DFT results

With DFT-PBE, we obtain for a freestanding sheet of ordered W$_{0.5}$Mo$_{0.5}$Te$_{2}$ (+1% biaxial strain in its plane) a theoretical band gap of 0.00 eV.

Calculations on LiS$_{2}$V (P$\bar{3}$m1) with SCAN yield a theoretical band gap of 0.00 eV.

With DFT-PBE, we obtain for Bi$_{2}$MoO$_{6}$ (Cmce) a theoretical band gap of 0.17 eV. In experiments on Bi2MoO6 (orthorhombic, Pca21), the band gap is 2.74 eV (powder, UV-vis diffuse reflectance).

With r²SCAN+rVV10, we obtain for VOCl (Pmmn) (+1.5% biaxial strain in the (001) plane) a theoretical band gap of 0.23 eV. In the lab, VOCl (Pmmn) shows an optical gap of 2.1 eV (roughly, at an unstated temperature, by optical absorption, on thin flakes).